MACE-MPA-0 (machine-learned potential) predicts that AlGaPSb in R3m, #160 has a shear modulus (Hill average) of 29.60 GPa, a Young's modulus (Hill average) of 77.14 GPa, an elastic constant C11 of 108.9 GPa, an elastic constant C12 of 45.39 GPa, an elastic constant C13 of 39.59 GPa and an elastic constant C33 of 120.0 GPa. LDA predicts that CdS3Zn2 in P3m1, #156 has a shear modulus (Hill average) of 28.44 GPa, a Young's modulus (Hill average) of 75.94 GPa, an elastic constant C11 of 118.2 GPa, an elastic constant C12 of 54.34 GPa and an elastic constant C13 of 51.27 GPa. GFN1-xTB (tight binding) gives B2NP in P-6m2, #187 (remark: doubtful: it relaxed to a cell whose proportions differ from the given one's by over 8%) a shear modulus (Hill average) of 18.23 GPa, a Young's modulus (Hill average) of 51.77 GPa, an elastic constant C11 of 402.9 GPa, an elastic constant C12 of 391.8 GPa, an elastic constant C13 of 11.99 GPa and an elastic constant C33 of 30.36 GPa. PBEsol gives Mg4SiGe in P4/mmm a shear modulus (Hill average) of 43.70 GPa, a Young's modulus (Hill average) of 103.6 GPa, an elastic constant C11 of 110.8 GPa, an elastic constant C12 of 29.16 GPa, an elastic constant C13 of 24.78 GPa and an elastic constant C33 of 115.4 GPa. PBEsol gives BaHf2O6Sn in P4/mmm, #123 a shear modulus (Hill average) of 93.75 GPa, a Young's modulus (Hill average) of 239.1 GPa, an elastic constant C11 of 346.1 GPa, an elastic constant C12 of 96.18 GPa and an elastic constant C13 of 89.40 GPa. PET-OMat-S (machine-learned potential) predicts that B6InSb7 in R3m, #160 has a shear modulus (Hill average) of 18.35 GPa, a Young's modulus (Hill average) of 50.30 GPa, an elastic constant C11 of 164.8 GPa, an elastic constant C12 of 39.84 GPa, an elastic constant C13 of 30.11 GPa and an elastic constant C33 of 84.17 GPa. PET-OMat-S (machine-learned potential) predicts that CrHg6 in Fm-3m has a shear modulus (Hill average) of 4.13 GPa, a Young's modulus (Hill average) of 11.75 GPa, an elastic constant C11 of 29.94 GPa, an elastic constant C12 of 22.27 GPa and an elastic constant C44 of 4.34 GPa. SevenNet-0 (machine-learned potential) gives AlLuO6Sc2 in P-6m2, #187 a shear modulus (Hill average) of 67.70 GPa, a Young's modulus (Hill average) of 178.8 GPa, an elastic constant C11 of 247.5 GPa, an elastic constant C12 of 142.2 GPa, an elastic constant C13 of 110.1 GPa and an elastic constant C33 of 276.0 GPa. PET-OMat-S (machine-learned potential) predicts that N3Ta2V in P-6, #174 has a shear modulus (Hill average) of 149.4 GPa, a Young's modulus (Hill average) of 380.9 GPa, an elastic constant C11 of 464.3 GPa, an elastic constant C12 of 211.5 GPa, an elastic constant C13 of 150.5 GPa and an elastic constant C33 of 583.5 GPa. LDA gives wurtzite Si0.5Ge0.5 a shear modulus (Hill average) of 58.21 GPa, a Young's modulus (Hill average) of 142.4 GPa and an energy relative to the R-3m structure of 18.00 meV/atom. PET-OMat-S (machine-learned potential) predicts that Co3Fe2Ni3 in Pmmm, #47 has a shear modulus (Hill average) of 87.68 GPa, a Young's modulus (Hill average) of 226.6 GPa, a Poisson's ratio (Hill average) of 0.292, a longitudinal speed of sound in a polycrystal of 5.832 km/s, a transverse speed of sound in a polycrystal of 3.162 km/s and an elastic Debye temperature of 472.4 K. MACE-MPA-0 (machine-learned potential) gives AlBa2NbO6 in P4/mmm, #123 a shear modulus (Hill average) of 92.07 GPa, a Young's modulus (Hill average) of 227.7 GPa, an elastic constant C11 of 272.4 GPa, an elastic constant C12 of 93.01 GPa, an elastic constant C13 of 96.51 GPa and an elastic constant C33 of 193.7 GPa. PBE predicts that GeSi3 in P-4m2 has a shear modulus (Hill average) of 58.68 GPa, a Young's modulus (Hill average) of 142.1 GPa, an elastic constant C11 of 167.7 GPa, an elastic constant C12 of 26.39 GPa and an elastic constant C13 of 51.82 GPa. PBE gives ordered CdS0.5Se0.5 in P3m1, #156 a shear modulus (Hill average) of 15.64 GPa, a Young's modulus (Hill average) of 42.38 GPa, an elastic constant C11 of 70.82 GPa, an elastic constant C12 of 40.44 GPa and an elastic constant C13 of 34.10 GPa. PBE predicts that wurtzite InN in P63mc, #186 (remark: doubtful) has a shear modulus (Hill average) of 51.57 GPa, a Young's modulus (Hill average) of 135.5 GPa, an elastic constant C11 of 197.3 GPa, an elastic constant C12 of 94.24 GPa, an elastic constant C13 of 75.81 GPa and an elastic constant C33 of 204.7 GPa. As measured, it has a C12 of 104 GPa (wurtzite, 300 K). As measured, InN (P63mc) has a C11 of 225 GPa (film, grazing-incidence inelastic x-ray scattering), a C13 of 108 GPa (film, grazing-incidence inelastic x-ray scattering) and a C33 of 265 GPa (film, grazing-incidence inelastic x-ray scattering). PET-OMat-S (machine-learned potential) gives Be3CdS2Se2 in R3m, #160 a shear modulus (Hill average) of 37.03 GPa, a Young's modulus (Hill average) of 93.62 GPa, an elastic constant C11 of 109.4 GPa, an elastic constant C12 of 33.22 GPa, an elastic constant C13 of 38.33 GPa and an elastic constant C33 of 170.3 GPa.